Simulation summary

formula, space group, functional, remark, result, experiment
CdZn₃Se₄, P4̄3m, r²SCANh, -, theoretical minimum direct band gap 2.16 eV; mass density 5.37 g/cm^3; E_hull (compound itself excluded from the hull) 14 meV atom⁻¹, "CdZn3Se4 (alloy, F-43m): band gap = 2.46 eV (film, 15 K, photoluminescence)"
Ti₂VO₅, Cmcm, DFT-HSE06, -, theoretical minimum direct band gap 0.87 eV; mass density 4.08 g/cm^3; E_hull (compound itself excluded from the hull) 19 meV atom⁻¹, -
RaIn₂P₂, P6₃/mmc, DFT-HSE06, -, theoretical minimum direct band gap 0.46 eV; mass density 5.95 g/cm^3; E_hull (compound itself excluded from the hull) 24 meV atom⁻¹, -
K3InP2, Ibam, DFT-HSE06, -, theoretical minimum direct band gap 1.56 eV; theoretical fundamental gap including spin–orbit effects 1.54 eV, -
CsDySe₂, R3̄m, DFT-HSE06, 4f levels left out, theoretical minimum direct band gap 3.39 eV; theoretical fundamental gap including spin–orbit effects 2.46 eV, -
CdIn4As4Se, R3m, DFT-HSE06, -, theoretical minimum direct band gap 0.44 eV; theoretical fundamental gap including spin–orbit effects 0.31 eV, -
CsPr2Ag3Te5, Cmcm, DFT-HSE06, 4f levels left out, theoretical minimum direct band gap 1.74 eV; theoretical fundamental gap including spin–orbit effects 1.35 eV, -
Mg₂NbN₃, Cc, DFT-HSE06, -, theoretical minimum direct band gap 2.79 eV; theoretical fundamental gap including spin–orbit effects 2.59 eV; mass density 4.86 g/cm^3; E_hull (compound itself excluded from the hull) 19 meV atom⁻¹, -
Sr2CaTi3O9, P4/mmm, DFT-HSE06, -, theoretical minimum direct band gap 3.78 eV; theoretical fundamental gap including spin–orbit effects 3.34 eV, -
CrSiSe3, R-3, DFT-HSE06, -, theoretical minimum direct band gap 2.37 eV, -
MgCdZn₂S₄, I4̄2m, DFT-HSE06, -, theoretical minimum direct band gap 3.26 eV; theoretical fundamental gap including spin–orbit effects 3.24 eV, -
Bi₃InO₇, C222₁, DFT-HSE06, -, theoretical minimum direct band gap 0.53 eV; theoretical fundamental gap including spin–orbit effects 0.41 eV; mass density 8.97 g/cm^3; E_hull (compound itself excluded from the hull) 126 meV atom⁻¹, -
scheelite-type DyNbO₄, -, DFT-HSE06, 4f levels left out, theoretical minimum direct band gap 5.74 eV; theoretical fundamental gap including spin–orbit effects 5.58 eV, "DyNbO4 (C2/c): optical gap = 4.93 eV (from a fit with excitons, not a Tauc plot, at room temperature, by diffuse reflectance, on a powder); DyNbO4 (monoclinic fergusonite, C2/c): band gap = 4.93 eV (powder, UV-vis diffuse reflectance)"
CdTi₂O₅, Cmcm, DFT-HSE06, -, theoretical minimum direct band gap 4.41 eV; mass density 4.85 g/cm^3; E_hull (compound itself excluded from the hull) 43 meV atom⁻¹, -
MgIn₂N₂, P6₃/mmc, DFT-HSE06, -, theoretical minimum direct band gap 1.15 eV; theoretical fundamental gap including spin–orbit effects 1.08 eV, -
PrAsTe, Pnma, DFT-HSE06, 4f levels left out, theoretical minimum direct band gap 0.47 eV; theoretical fundamental gap including spin–orbit effects 0.40 eV, -
Li₂ReBr₆, R3̄, DFT-HSE06, -, theoretical minimum direct band gap 2.79 eV, -
MgV₂O₅, Cmcm, DFT-r2SCAN, -, theoretical minimum direct band gap 1.69 eV, -
Cu₂MnTe₂, F4̄3m, DFT-r2SCAN, -, theoretical minimum direct band gap 0.80 eV, -
CdCN₂, I4̄2d, DFT-HSE06, -, theoretical minimum direct band gap 4.08 eV; theoretical fundamental gap including spin–orbit effects 3.77 eV, -
Zr2FeNiSb2, R3m, DFT-HSE06, -, theoretical minimum direct band gap 1.58 eV; theoretical fundamental gap including spin–orbit effects 1.35 eV, -
Pb₃GeO₅, P2₁, DFT-HSE06, -, theoretical minimum direct band gap 3.40 eV; theoretical fundamental gap including spin–orbit effects 3.14 eV, -
Cu₂ZnSiSe₃S, Pc, DFT-HSE06, -, theoretical minimum direct band gap 2.30 eV; mass density 4.90 g/cm^3; E_hull (compound itself excluded from the hull) -4 meV atom⁻¹, -
luzonite-type InGa₃P₄, P4̄3m, DFT-HSE06, -, theoretical minimum direct band gap 2.05 eV, -